GGA-PBEsol gives ScAuAg in I4mm (+2% uniaxial strain along [110], other dimensions held) a lowest optical-branch frequency at the BZ center (negative for an imaginary mode) of 101.4 cm-1.

HSE predicts that Cu₂BeCl₄ in I4̄2m, no. 121 has a unit-cell edge length a of 5.520 Å, a c of 9.701 Å, a ρ of 3.122 g cm⁻³, a mean nearest-neighbour (NN) spacing of 2.122 Å, a minimum first-shell distance around Cl of 2.028 Å and a maximum distance from Cl to its first-shell neighbors of 2.357 Å.

GGA-PBEsol predicts that InMgNiRh in Pmmm, no. 47 (remark: doubtful: the cell and its end members may not have kept one structure) has an energy relative to the composition-weighted average of RhNiMg₂ and RhNiIn₂ in their P4/mmm forms of -85.73 meV atom⁻¹.

HSE gives TaSb2 in I4/mmm (remark: doubtful) a Fermi velocity averaged over the Fermi surface of 8.527 10⁵ m/s.

PET-MAD-S 1.6 (machine-learned potential) predicts that BaSiO3 in R-3m (-3% uniaxial strain along [1-100]) has a volume per atom of 11.7 Å³/atom.

DFT-LDA predicts that Lu₅C in R3̄m, no. 166 has a density of states N(E) averaged over approximately EF ± 0.2 eV of 0.987 states/eV per atom.

WC gives HgZn₄MgSe₄Te₂ in Cm, no. 8 (remark: doubtful: it includes the strain energy of another functional's geometry) an energy relative to the composition-weighted average of MgZn₅Se₄Te₂ and MgHg₅Se₄Te₂ in their P31m forms of 5.031 meV atom⁻¹.

HSE gives Pt₃V in Pm3̄m, no. 221 (uniaxial strain ε = +1.5% along [001]) (remark: doubtful) a net magnetic moment μ of 0.33 μB per atom. When unstrained Pt3V (Pm-3m) is measured, the saturation moment per atom is 0.025 μB (4.2 K, high-field magnetization to 150 kOe).

r²SCAN gives Ga2SbTe4 in I4/m (remark: without LO-TO splitting) a top zone-centre optical mode of 225 cm-1.

GGA-PBEsol gives Al₃Nb in P4/mmm, no. 123 a B0 of 110 GPa.

r2SCAN+D3(BJ) gives Be2Zn2SeS3 in C2 an average electron effective mass of 0.38 m_e.

GGA-PBEsol gives Hf₂GeN₄ in I4̄2d, no. 122 (uniaxial strain ε = +2.4% along [001]) (remark: without LO-TO splitting) a top zone-centre optical mode of 769 cm-1.

GGA-PBEsol gives HfTi2C3 in P-3m1 (at 15 GPa) a volume per atom of 12.0 Å³/atom.

HSE06+D3(BJ) predicts that Zr3Se2SH3Cl3 in Cm has a reciprocal of the direction-averaged inverse hole effective mass of 0.690 m_e, a G_VRH of 33.51 GPa, a Young's modulus E in the Hill approximation of 82.92 GPa, a maximum zone-centre phonon frequency ω_max of the modelled cell of 1418 cm-1, an energy relative to the composition-weighted average of ZrSHCl and ZrSeHCl in their R3m forms of 0.766 meV atom⁻¹ and a Poisson's ratio (Hill) of 0.237.

HSE predicts that Co₂Y₂Mg in Immm, no. 71 (at a pressure of 1.5 GPa) has a calculated energy band gap of 0.00 eV.

r²SCAN predicts that ZnPb₃Se₄ in Amm2, no. 38 has a ρ of 7.336 g cm⁻³, a mean nearest-neighbour (NN) spacing of 2.716 Å, a unit-cell edge length a of 4.258 Å, a cell parameter along the b axis of 11.70 Å, a c of 9.111 Å and a ⟨d⟩ from the Pb site to its 4 NNs of 3.008 Å.

HSE gives AlRuTi₄C₂ in P6̄m2, no. 187 a calculated energy band gap of 0.00 eV.

r²SCAN predicts that CaSrS₂O₈ in P3̄m1, no. 164 (remark: without LO-TO splitting) has a top zone-centre optical mode of 1203 cm-1.

BLYP gives Sc₃BC₃ in P4/mmm, no. 123 a volume per atom of 12.8 Å³/atom.

GGA-PBEsol predicts that sphalerite (ZnS) has an isotropic average of the lattice thermal conductivity tensor at 300 K of 41.39 W m⁻¹ K⁻¹ and an isotopically pure lattice thermal conductivity κ_pure at 300 K, averaged over x, y and z of 48.17 W m⁻¹ K⁻¹. In experiments on it, the thermal conductivity is 27 W/(m K) (m-ZnS grade).

GGA-PBEsol predicts that GaAl₄As₄Bi in I4̄m2, no. 119 has a single-crystal elastic constant C33 of 96.03 GPa, a single-crystal elastic constant C44 of 43.66 GPa, a Poisson's ratio (Hill) of 0.269, a polycrystalline longitudinal sound velocity of 4.886 km s⁻¹, a polycrystalline transverse sound velocity of 2.745 km s⁻¹ and an elastic-constant Debye temperature TD of 313.2 K.

r²SCAN predicts that TlRb₂SbO₄ in Imm2, no. 44 has a volume per atom of 22.3 Å³/atom.

SevenNet-l3i5 (machine-learned potential) gives AlIn₄AgSe₈ in P4̄2m, no. 111 a G_VRH of 12.97 GPa, a Young's modulus E in the Hill approximation of 33.03 GPa, a single-crystal elastic constant C11 of 38.70 GPa, a single-crystal elastic constant C12 of 21.19 GPa, a single-crystal elastic constant C13 of 17.56 GPa and a single-crystal elastic constant C33 of 30.80 GPa.

TM predicts that Al₄Ti₂Ta in I4/mmm, no. 139 has a volume per atom of 16.0 Å³/atom.